| formula | symmetry | case | theory | remark | result | measured |
|---|---|---|---|---|---|---|
| RbHf2Cl6 | P-31m | - | HSE06 | - | average DOS within approximately ±0.2 eV of the Fermi level 0.733 states/eV per atom | - |
| Rh8Fe | I4/mmm | - | r²SCAN | - | average DOS within approximately ±0.2 eV of the Fermi level 1.191 states/eV per atom; spin polarization near E_F 20.74 %; largest on-site spin moment 3.153 Bohr magnetons | - |
| Sr2Ni6Sn | No. 12 | uniaxial [100] strain of +1%, laterally clamped | r²SCAN | - | average DOS within approximately ±0.2 eV of the Fermi level 0.877 states/eV per atom; E_strained − E_unstrained 0.677 meV per atom; applied uniaxial stress (σ > 0 for tension) 1.088 GPa | - |
| YAlCu2O2Se2 | No. 99 | using the YScCu2O2Se2 cell parameters | PBEsol | - | average DOS within approximately ±0.2 eV of the Fermi level 0.083 states/eV per atom | - |
| Cu3In2 | Fddd | - | r²SCAN | - | average DOS within approximately ±0.2 eV of the Fermi level 0.309 states/eV per atom | - |
| Li3SbSe4 | I4/mmm | - | WC | - | average DOS within approximately ±0.2 eV of the Fermi level 0.749 states/eV per atom | - |
| Ga2PtNiN | No. 123 | under an applied pressure of 10 GPa | WC | - | average DOS within approximately ±0.2 eV of the Fermi level 0.369 states/eV per atom | - |
| Mn2FeAs | No. 216 | (110) biaxial strain, ε = +3% | LDA | - | average DOS within approximately ±0.2 eV of the Fermi level 0.792 states/eV per atom; average v_F 1.667 10⁵ m/s; spin polarization near E_F 91.46 %; largest on-site spin moment 2.453 Bohr magnetons; E_MAE (easy axis > 0) 0.011 meV per atom; uniaxial magnetocrystalline anisotropy constant K_u (positive for easy axis) 0.158 MJ/m³ | - |
| Sc2PdSi2 | No. 12 | uniaxial strain ε = +2.4% along [001] | HSE06 | doubtful: the average over energy may be far from the value at the Fermi level itself, and can even change the other way | average DOS within approximately ±0.2 eV of the Fermi level 0.554 states/eV per atom | - |
| Cr2GaN | P63/mmc | - | PBEsol | - | average DOS within approximately ±0.2 eV of the Fermi level 1.003 states/eV per atom; spin polarization near E_F 10.53 %; largest on-site spin moment 0.322 Bohr magnetons | ordered moment = 1.56 μB (for Cr, 6 K, neutron powder diffraction) |
| NbPt3 | Pm-3m | -1.5% uniaxial strain along [001] | LDA | - | average DOS within approximately ±0.2 eV of the Fermi level 1.359 states/eV per atom; average v_F 2.513 10⁵ m/s | - |
| BAlPSb | No. 115 | - | PBEsol | - | average DOS within approximately ±0.2 eV of the Fermi level 0.220 states/eV per atom | - |
| AlMo5 | Cmmm | -1.5% biaxial strain in the (010) plane | r²SCAN | - | average DOS within approximately ±0.2 eV of the Fermi level 0.731 states/eV per atom; E_strained − E_unstrained 6.944 meV per atom; half-trace of the in-plane stress tensor (compression negative) -4.879 GPa | - |
| Cu2HgGeSe3Te | No. 8 | uniaxial strain ε = +3.6% along [010] | SCAN+rVV10 | - | average DOS within approximately ±0.2 eV of the Fermi level 0.083 states/eV per atom | - |
| Mg2PtPd3 | No. 65 | - | mBEEF | - | average DOS within approximately ±0.2 eV of the Fermi level 0.458 states/eV per atom | - |
| La2Au4Zn2AlGa | No. 21 | +5.4% shear, axes [100] and [010] | optB88-vdW | doubtful: the k-mesh, or the interpolation on it, may be too coarse | average DOS within approximately ±0.2 eV of the Fermi level 0.661 states/eV per atom | - |